First-principles data

DFT (PBE) run on AlSb finished: bulk modulus = 49 GPa [lab value: bulk modulus 59.3 GPa (single crystal, 300 K)]
PET-OMAD-S (machine-learned potential) run on rhombohedral Al₃B₂As₃Sb₂ (R3m, no. 160), at 4 GPa finished: volume = 20.0 Å³ per atom
revPBE+D3(BJ) run on CaMgO2 (Fd-3m) (remark: doubtful: it includes the strain energy of another functional's geometry) finished: energy of formation = -2.78 eV per atom
DFT (PBE) run on SiO2 (C2/c) finished: volume = 15.5 Å³ per atom [lab value: volume 17.22 Å³/atom (diffraction)]
DFT (PBEsol) run on hexagonal Li₂AuNbO₄ (P6̄m2, no. 187) finished: density of states within about 0.2 eV of the Fermi level = 0.238 states/eV per atom
rigid-ion Morse (force field) run on rhombohedral Mg₂TiSnO₆ (R3, no. 146), -1.2% biaxial strain in the (10-10) plane finished: volume = 10.8 Å³ per atom
DFT (PBE) run on Ga4AlAs4Sb (Imm2), -3.6% uniaxial strain along [001] finished: calculated band gap = 0.17 eV
DFT (PBEsol) run on tetragonal Pb₂HfTiO₆ (P4mm, no. 99) finished: hole mass (harmonic mean over directions) = 0.519 m_e, energy relative to the Imm2 structure = -6.78 meV/atom